We ran DFT-PBE on Zr$_2$TiSiO$_8$ (I$\bar{4}$, No. 82) (remark: doubtful) and found that its directionally averaged hole effective mass (harmonic mean) is 2.505 mₑ.
When PbAl$_7$ (R$\bar{3}$m, No. 166) is calculated with PET-MAD-S 1.6 (machine-learned potential), the mean atomic volume is 18 Å³/atom.
When Na2ZnSiO4 (Pc) (+1.2% biaxial strain in the (001) plane) is calculated with MACE-MPA-0 (machine-learned potential), the mean atomic volume is 13 Å³/atom. Experimentally, unstrained Na2ZnSiO4 (Pc) has a volume of 12.51 Å³/atom (diffraction).
When CdHgSeTe (Pmm2, No. 25) is calculated with Stillinger-Weber (force field), the mean atomic volume is 31 Å³/atom.
We ran TPSS on GeSn$_4$ (R$\bar{3}$m, No. 166) (remark: doubtful) and found that its mean density of states in a window of roughly ±0.2 eV centred on E$_F$ is 0.070 states/eV per atom.
When SnMo$_3$SeTe$_7$ (P3m1, No. 156) is calculated with rev-vdW-DF2, the mass per unit volume is 7.412 g/cm³, the avg. NN distance r$_{NN}$ is 2.808 angstrom, the a-axis lattice constant is 3.522 angstrom, the c lattice constant is 28.75 angstrom and the mean distance d$_{avg}$ of the 6 nearest atoms from the Sn site is 3.144 angstrom.
When In3Al2P3As2 (Cm) (-0.75% biaxial strain in the (001) plane) is calculated with DFT-PBEsol, the a-axis lattice constant is 13.49 angstrom, the unit-cell edge length b is 4.057 angstrom, the c lattice constant is 10.05 angstrom, the mass per unit volume is 4.431 g/cm³, the avg. NN distance r$_{NN}$ is 2.437 angstrom and the min. Al–1NN distance is 2.355 angstrom.
When Chevrel-phase LiMo$_6$Se$_8$ (biaxially strained by -3% in the (0001) plane) is calculated with DFT-PBEsol, the a-axis lattice constant is 9.223 angstrom, the c lattice constant is 11.57 angstrom, the mass per unit volume is 7.097 g/cm³, the avg. NN distance r$_{NN}$ is 2.528 angstrom, the min. Se–1NN distance is 2.516 angstrom and the maximum first-shell Se–neighbour separation r$_{max}$ is 2.632 angstrom.
When Si$_3$P$_4$ (P6$_3$/m, No. 176) is calculated with RPBE (remark: doubtful: it includes the strain energy of another functional's geometry), the E$_f$ is 0.1 eV per atom.
We ran PBE+D3 on In$_2$Ga$_3$As$_5$ (C2, No. 5) and found that its calculated energy band gap is 0.0 eV. As measured, Ga0.6In0.4As (alloy, F-43m) has a band gap of 0.9 eV (polycrystal, direct, n-type, extrapolated to 0 K, optical absorption).
When Mg$_2$CdZn$_3$O$_6$ (Cm, No. 8) is calculated with DFT-PBE (remark: doubtful: it includes the strain energy of another functional's geometry), the E$_f$ is -1.7 eV per atom.
When ScPO4 (I-4) is calculated with revPBE+D3(BJ)-ATM, the bulk modulus B$_0$ is 9 GPa.
We ran DFT-PBE on Ga4AlP5 (Cm) (+2% biaxial strain in the (001) plane) and found that its mean atomic volume is 21 Å³/atom.
We ran DFT-PBE on a two-dimensional structure of WMoS$_4$ and found that its VBM depth below vacuum is 5.8 eV.
When δ-NbN is calculated with DFT-PBEsol, the mean atomic volume is 11 Å³/atom. Experimentally, it has a volume of 10.50 Å³/atom (diffraction).
When ZnGaAlO$_4$ (Imma, No. 74) (biaxially strained by -1.2% in the (001) plane) is calculated with PBE+D3(BJ), the directionally averaged hole effective mass (harmonic mean) is 1.654 mₑ.